We ran r2SCAN+U on Co3Fe8O16 (P2/m) and found that its atomic volume is 10.8 A^3/atom.

We ran r2SCAN+rVV10 on orthorhombic KLi2As (Pmmn, no. 59) and found that its atomic volume is 22.9 A^3/atom.

When monoclinic Ti2NiCu (P21/m, no. 11) is calculated with DFT-PBE, the atomic volume is 14.0 A^3/atom.

When tetragonal Ag2HgO2 (P41212, no. 92) is calculated with DFT-r2SCAN, the atomic volume is 16.2 A^3/atom. In experiments on Ag2HgO2 (P41212), the volume is 16.05 Å³/atom (diffraction).

We ran DFT-r2SCAN on hexagonal TiTaC2 (P63/mmc, no. 194) and found that its atomic volume is 10.6 A^3/atom.

When Ti3CO2 (C2/m) is calculated with DFT-PBE, the atomic volume is 10.1 A^3/atom.

We ran r2SCAN+U+rVV10 on monoclinic VWCl5 (C2/m, no. 12) and found that its atomic volume is 22.9 A^3/atom.

When hexagonal Er3Mo2B10 (P6/mmm, no. 191) is calculated with DFT-PBE, the atomic volume is 10.3 A^3/atom.

When orthorhombic PbAl2O4 (Ama2, no. 40) is calculated with DFT-PBE, the atomic volume is 14.8 A^3/atom. Experimentally, it has a volume of 14.14 Å³/atom (diffraction).

When Si5TeO12 (C2) is calculated with DFT-r2SCAN, the atomic volume is 15.6 A^3/atom.

We ran r2SCAN+U on rhombohedral BaMn(CO3)2 (R-3, no. 148) and found that its atomic volume is 13.0 A^3/atom.

We ran DFT-PBE on cubic YbLuAu2 (Fm-3m, no. 225) and found that its atomic volume is 22.6 A^3/atom.

We ran r2SCAN+rVV10 on hexagonal Ba2SrAg3Sb3 (P6322, no. 182) and found that its atomic volume is 30.2 A^3/atom.

When Ca4SbPO (P4/nmm) is calculated with r2SCAN+rVV10, the atomic volume is 23.4 A^3/atom.

When CrVBO7 (P1) is calculated with r2SCAN+U, the atomic volume is 14.6 A^3/atom.

We ran DFT-PBE on orthorhombic VOBr (Pmmn, no. 59) and found that its atomic volume is 20.5 A^3/atom. Measurements on it find a volume of 17.92 Å³/atom (diffraction).

When Li7AsTe2 (P63/mmc) is calculated with r2SCAN+rVV10, the atomic volume is 19.9 A^3/atom.

We ran DFT-r2SCAN on tetragonal TlBa4Cu3O8 (I4/mmm, no. 139) and found that its atomic volume is 16.7 A^3/atom.

We ran DFT-HSE06 on cubic Rb2HgPdF6 (Fm-3m, no. 225) and found that its atomic volume is 17.6 A^3/atom.

We ran DFT-PBE on tetragonal LaIrSb (P4/nmm, no. 129) (spin polarisation off) and found that its atomic volume is 24.5 A^3/atom.

When tetragonal CsInI4 (I41/a, no. 88) is calculated with HSEsol, the atomic volume is 49.7 A^3/atom. Experiment gives CsInI4 (P21/c) a volume of 47.41 Å³/atom (diffraction).

We ran DFT-r2SCAN on NaBSe2 (C2/m) and found that its atomic volume is 26.6 A^3/atom.

We ran r2SCAN+rVV10 on orthorhombic FrCsTe (Pnma, no. 62) and found that its atomic volume is 49.2 A^3/atom.

We ran r2SCAN+rVV10 on monoclinic RbK4Cl5 (C2/m, no. 12) and found that its atomic volume is 34.6 A^3/atom.